Computed values

* tetragonal BaPt2Sb2 in #139: SG4 frequency of the lowest Γ-point optical mode (negative values denote imaginary frequencies) -61.55 1/cm
* monoclinic LaInMgTeSe2 in #6: DFT-r2SCAN calculated band-gap energy 1.75 eV
* orthorhombic VNO2F6 in #65: rev-vdW-DF2 volume per atom 12.5 Å³ per atom
* monoclinic RuAg3Cu4 in #10: DFT-PBEsol enthalpy of formation 0.27 eV per atom
* Fe6GaTl in P4/mmm: BEEF-vdW volume per atom 13.4 Å³ per atom
* Cu3Ag in Pmmn, on the lattice of Cu3In: DFT-r2SCAN nearest-neighbor distance averaged over all atoms 2.600 Å, ⟨d_NN⟩ (Ag site, 12-fold coordination) 2.718 Å
* rhombohedral Fe3N2 in #167, parallel spin configuration: DFT (LDA) calculated band-gap energy 0.00 eV
* β-Al2TiO5 in Cmcm, +2.4% biaxial strain in the (001) plane: DFT-r2SCAN calculated band-gap energy 3.33 eV
* orthorhombic RhAlCu2 in #25: optPBE-vdW volume per atom 13.4 Å³ per atom
* monoclinic Cu3Pd3In2SnSb in #6, +1% isotropic strain within the (001) plane: DFT-r2SCAN largest Sb–ligand distance in the first coordination shell 2.980 Å, lattice strain perpendicular to the (001) planes -0.876 %
* trigonal CsGeBiI6 in #149: DFT-HSE06 calculated direct band gap 3.186 eV
* Ti2Ge in I4/mcm: DFT-HSE06 volume per atom 16.0 Å³ per atom
* 3R-WS2, uniaxial strain ∥ [1-100]: +1%: r2SCAN+D3(BJ) volume per atom 18.1 Å³ per atom [expt.: unstrained WS2 (R3m): volume = 17.74 Å³/atom (diffraction)]
* hexagonal Mn2InN in #194: SevenNet-0 (machine-learned potential) (remark: not the ground state; without LO-TO splitting) top zone-centre optical mode 232 1/cm
* ZnSnS in P3m1: DFT-r2SCAN (remark: doubtful) c-axis lattice parameter 5.259 Å
* MgAu2Ga in Fm-3m: DFT-HSE06 frequency of the lowest Γ-point optical mode (negative values denote imaginary frequencies) 64.23 1/cm
* β-berlinite (AlPO4), -1% isotropic strain within the (0001) plane: DFT-PBEsol E_strained − E_unstrained 1.110 meV atom⁻¹, mean in-plane stress (negative in compression) -1.137 GPa
* chalcopyrite AgGaSe2 in I-42d: DFT-PBEsol (remark: doubtful: the gap is so narrow that the bands may be inverted) conduction-band effective mass 0.04 m0
* GeSe2 in I-42d, -1% biaxial strain in the (110) plane: HISS calculated band-gap energy 2.98 eV [expt.: unstrained GeSe2 (amorphous): optical gap = 2.1 eV (298 K)]
* rhombohedral BaBi2Sc2O7 in #155: DFT-HSE06 calculated band-gap energy 4.74 eV
* monoclinic Mg2Al2MnS6 in #12: SCAN (remark: doubtful) directional harmonic mean hole mass ⟨1/m_h*⟩⁻¹ 1.432 m0
* rhombohedral In4Ga3P5As2 in #160: PET-OMat-S (machine-learned potential) volume per atom 20.1 Å³ per atom
* monoclinic Pd3Si4 in #12, +3% biaxial strain in (100), no Poisson relaxation: DFT-r2SCAN density of states within about 0.2 eV of the Fermi energy 0.341 states/eV per atom, mean in-plane stress (negative in compression) 9.262 GPa
* Pd2NiSn in P4/mmm: WC density of states within about 0.2 eV of the Fermi energy 0.458 states/eV per atom, mean magnitude of the group velocity on the Fermi surface 1.749 10⁵ m/s
* rhombohedral Hf2Zr2TiS10 in #160: MACE-MPA-0 (machine-learned potential) (remark: without LO-TO splitting) top zone-centre optical mode 335 1/cm
* monoclinic Ta2Se3 in #11, +1.5% isotropic strain within the (001) plane: HISS density of states within about 0.2 eV of the Fermi energy 0.230 states/eV per atom, E_strained − E_unstrained 4.488 meV atom⁻¹, mean in-plane stress (negative in compression) 2.249 GPa
* Ti2N2O in Cmc21: GW (G0W0 from HSE06) calculated band-gap energy 3.84 eV
* trigonal HfTaCN in #156: DFT-r2SCAN calculated band-gap energy 0.00 eV
* In6PAs2Sb3 in Cm: vdW-DF-cx enthalpy of formation -0.10 eV per atom
* tetragonal YHg2Ga2 in #139: PET-OMat-S (machine-learned potential) (remark: without LO-TO splitting) top zone-centre optical mode 158 1/cm
* tetragonal GeCO4 in #82: DFT-HSE06 enthalpy of formation -1.38 eV per atom
* NbAl2Co in I4/mmm, no spin: WC density of states within about 0.4 eV of the Fermi energy 1.146 states/eV per atom